- TiNbAl (space group Imm2, #44): MACE-MPA-0 (machine-learned potential) (remark: without LO-TO splitting) highest optical phonon frequency at Γ 305 cm^-1
- WMoGe₄ (space group C2/m, #12): r2SCAN+SOC average volume per atom 15.1 Å^3/atom
- SrMn₂Sb₂ (space group P3̄m1, #164), biaxially strained by +2% in the (0001) plane, cell otherwise fixed: GGA-PBEsol (remark: not the ground state) magnetic moment per atom 1.46 μB/atom
- LaNb₂Al₄ (space group I4/mmm, #139): MACE-MPA-0 (machine-learned potential) modulus of rigidity (Hill average) 58.17 GPa, VRH Young's modulus 147.3 GPa, elastic modulus C11 165.1 GPa, elastic modulus C12 78.61 GPa, elastic modulus C13 64.06 GPa, elastic modulus C33 202.0 GPa
- BaCaO2 (space group P63/mmc): MACE-MPA-0+D3(BJ) (machine-learned potential) compression modulus 86 GPa
- CoAuCu (space group P3m1): MACE-MPA-0 (machine-learned potential) lowest Γ-point phonon frequency excluding acoustic modes (imaginary reported as negative) 67.69 cm^-1
- RbBaSrO₆Cl (space group R3m, #160): r2SCAN meta-GGA static k value 10.6
- MnIn (space group P6/mmm, #191), uniaxial strain ∥ [112̄0]: +2%: r2SCAN meta-GGA D(E) averaged from about 0.2 eV below to about 0.2 eV above EF 0.482 states/eV per atom, spin polarisation in the vicinity of the Fermi level -39.65 %, highest spin moment of any atom 3.936 μB, strain energy per atom 2.990 meV/atom, uniaxial normal stress (compression negative) 2.191 GPa
- GeSe₂ (germanium diselenide) (space group P3̄m1, #164): optB88-vdW (remark: doubtful) D(E) averaged from about 0.4 eV below to about 0.4 eV above EF 0.361 states/eV per atom
- Zr₂RuHg (space group P4/mmm, #123), fixed Zr₂RuZn cell: GGA-PBEsol (remark: without LO-TO splitting) highest optical phonon frequency at Γ 241 cm^-1
- Sr₄As₂ClBr (space group P2/m, #10), (100)-plane biaxial strain: +1%: r2SCAN+D4 direction-averaged optical dielectric constant 5.031, static refractive index n(0) averaged over directions 2.243
- NbOIBr2 (space group C2): HSE06+D3(BJ) lowest Γ-point phonon frequency excluding acoustic modes (imaginary reported as negative) 38.34 cm^-1
- CdZnSeTe (space group R3m, #160): GGA-PBEsol lowest Γ-point phonon frequency excluding acoustic modes (imaginary reported as negative) 34.62 cm^-1, lattice thermal conductivity at 300 K, averaged over x, y and z 3.639 W m-1 K-1, κ_lat ⊥ c at 300 K 3.555 W m-1 K-1, c-axis κ_lat at 300 K 3.807 W m-1 K-1, mean κ_lat of the monoisotopic crystal at T = 300 K 3.697 W m-1 K-1
- Sc4SnC2Sb (space group P-6m2): r2SCAN meta-GGA D(E) averaged from about 0.2 eV below to about 0.2 eV above EF 0.343 states/eV per atom
- AgAuS (space group P21/m), -1% biaxial strain in the (100) plane: r2SCAN+D3(BJ) (remark: without LO-TO splitting) highest optical phonon frequency at Γ 323 cm^-1
- La₆Sn₂ON (space group Fm3̄m, #225): BEEF-vdW D(E) averaged from about 0.4 eV below to about 0.4 eV above EF 0.926 states/eV per atom, highest zone-center phonon frequency of the computed cell 327.4 cm^-1, enthalpy of mixing ΔH_mix from the Pm3̄m end members La₃SnO and La₃SnN -12.85 meV/atom
- Ag₂In₂SeS₃ (space group C2, #5): HSE06 hybrid DFT average volume per atom 25.6 Å^3/atom
- Zn₂SbTe (space group P6̄m2, #187): GGA-PBEsol heat of formation 0.02 eV per atom
- KMgPCl₆ (space group P312, #149), (101̄0)-plane biaxial strain: +3.6%: r2SCAN meta-GGA cell parameter along the c axis 7.203 Å, ρ_calc 1.982 g/cc, average nearest-neighbor distance ⟨dNN⟩ 2.472 Å, strain along the (101̄0) plane normal -2.412 %
- cubic gallium antimonide, (110)-plane biaxial strain: +3%: GGA-PBEsol (remark: without LO-TO splitting) highest optical phonon frequency at Γ 210 cm^-1; vs observed: GaSb (F-43m): highest zone-centre phonon = 226 cm⁻¹ (by Raman scattering, on a bulk sample)
- IrPTe (space group P2₁3, #198): mBJ+SOC calculated Eg (direct) 1.765 eV
- BaPt₄Cd (space group F4̄3m, #216), (001)-plane biaxial strain: -1%: r2SCAN-L D(E) averaged from about 0.2 eV below to about 0.2 eV above EF 0.727 states/eV per atom, strain energy per atom 2.369 meV/atom, ⟨σ∥⟩ (tension positive) -1.736 GPa
- PbBi2SnO6 (space group R3): GGA-PBEsol static k value 41.8
- CoSn₂ (cobalt distannide) (space group I4/mcm, #140), uniaxial strain ∥ [100]: +2.4%: DFT-LDA calculated band-gap energy 0.00 eV